PET-MAD-S 1.6 (machine-learned potential) gives AgCu2Al (space group #40) (remark: without LO-TO splitting) a top zone-centre optical mode of 292 cm^-1. PET-OMat-S+D3(BJ) (machine-learned potential) gives InGa4PAs4 (space group #160) (1 GPa) (remark: without LO-TO splitting) a top zone-centre optical mode of 360 cm^-1. GGA-PBEsol gives GaAl3B2As6 (space group #156) (remark: without LO-TO splitting) a top zone-centre optical mode of 651 cm^-1. GGA-PBEsol predicts that ordered NiIn0.25Al0.75 (space group #123) (remark: without LO-TO splitting) has a top zone-centre optical mode of 374 cm^-1. MACE-MPA-0 (machine-learned potential) predicts that ZrGaAl (space group #129) (remark: without LO-TO splitting) has a top zone-centre optical mode of 294 cm^-1. LDA gives zinc-blende InSb (space group F-43m) (+3.6% uniaxial strain along [110]) (remark: without LO-TO splitting) a top zone-centre optical mode of 177 cm^-1. In experiments on unstrained InSb (zincblende, F-43m), the highest zone-centre phonon is 179.6 cm⁻¹ (300 K, polarized micro-Raman). rVV10 predicts that NiSe2 (space group #164) (-1.2% (0001) biaxial strain) (remark: without LO-TO splitting) has a top zone-centre optical mode of 252 cm^-1. HSE predicts that cubic Mg2Si (remark: without LO-TO splitting) has a top zone-centre optical mode of 282 cm^-1. When it is measured, the highest zone-centre phonon is 267 cm⁻¹ (at 300 K). SevenNet-0 (machine-learned potential) gives ordered Ca0.5Sr1.5Zn (space group #99) (remark: without LO-TO splitting) a top zone-centre optical mode of 142 cm^-1. PET-MAD-S 1.6 (machine-learned potential) predicts that infinite-layer CaCuO2 ([110] axis strained uniaxially by -0.75%) (remark: without LO-TO splitting) has a top zone-centre optical mode of 606 cm^-1. Experiment gives CaCuO2 (infinite-layer, P4/mmm) a highest zone-centre phonon of 573 cm⁻¹ (film, 300 K, infrared reflectivity). GGA-PBEsol gives L21 CrCo2Al (remark: without LO-TO splitting) a top zone-centre optical mode of 362 cm^-1. r²SCAN gives hexagonal FeGe (space group P6/mmm) (+1.5% biaxial strain in the (10-10) plane) (remark: without LO-TO splitting) a top zone-centre optical mode of 298 cm^-1. Experimentally, unstrained FeGe (cubic B20, P213) has a highest zone-centre phonon of 290 cm⁻¹ (single crystal, far-infrared reflectivity). r²SCAN predicts that KSe (space group #194) (constrained to the KTe lattice) (remark: without LO-TO splitting) has a top zone-centre optical mode of 249 cm^-1. GGA-PBEsol predicts that GdTeSe2O (space group P4/nmm) (remark: without LO-TO splitting) has a top zone-centre optical mode of 445 cm^-1. GGA-PBEsol gives FeSi (space group #191) (remark: without LO-TO splitting) a top zone-centre optical mode of 466 cm^-1. In the lab, FeSi (cubic B20, P213) shows a highest zone-centre phonon of 436 cm⁻¹ (Raman scattering). HSE gives SrCaAlGa (space group #216) (remark: without LO-TO splitting) a top zone-centre optical mode of 187 cm^-1.